First-principles data

Crystal, Space group, System, Method, Remark, Result, measured
CsPbInBr5Cl, P1, at 3 GPa, DFT (PBEsol), -, mean nearest-neighbor separation 2.713 Å, -
WTiCrC3, P3m1, -, DFT (PBEsol), -, average DOS within approximately ±0.4 eV of the Fermi level 0.552 states/eV per atom; spin polarisation near the Fermi level 10.04 %; maximum spin magnetic moment on a single atom 0.282 Bohr magnetons, -
MgMnSi, P4/nmm, +2.4% axial strain in the [001] direction, DFT (PBEsol), -, length of lattice vector a 3.766 Å; unit-cell parameter c 6.478 Å; calculated density 3.880 g/cc; mean nearest-neighbor separation 2.503 Å; minimum first-shell distance around Si 2.371 Å; maximum distance from Si to its first-shell neighbors 2.371 Å, -
TiIr, Pmma, -, DFT (PBEsol), -, theoretical bandgap energy 0.00 eV, "TiIr (phase not stated): band gap 0 eV (a metal, no gap)"
W18O49, P2/m, +1.5% biaxial strain in the (001) plane, HSE06 hybrid DFT, doubtful: the cell isn't fully relaxed, cell volume per atom 13.3 Å³ per atom, unstrained W18O49 (P2/m): volume 13.13 Å³/atom (diffraction)
FeGaO4, I41md, (001) plane strained biaxially by +1.6%, HSE12s, -, theoretical bandgap energy 0.00 eV, -
TiVPt2Se8, P2/m, -, GAM, -, average DOS within approximately ±0.4 eV of the Fermi level 0.506 states/eV per atom; spin polarisation near the Fermi level 35.77 %; maximum spin magnetic moment on a single atom 1.660 Bohr magnetons, -
SrPtGa2Si, I4mm, -, HSE06 hybrid DFT, doubtful: it includes the strain energy of another functional's geometry, ΔEf -0.73 eV per atom, -
BeCdHgTe3, P3m1, -, r2SCAN meta-GGA, -, theoretical direct band gap 0.822 eV, -
TaAl8, I4/mmm, on the lattice of CrAl8, optB86b-vdW, -, theoretical bandgap energy 0.00 eV, -
Ba2Si3O8, P21, (001) plane strained biaxially by +1.5%, HSEsol+SOC, -, theoretical bandgap energy 6.12 eV, -
Pb3STeSe, C2/m, (100) plane strained biaxially by -1.2%, HSE06 hybrid DFT, -, cell volume per atom 29.7 Å³ per atom, -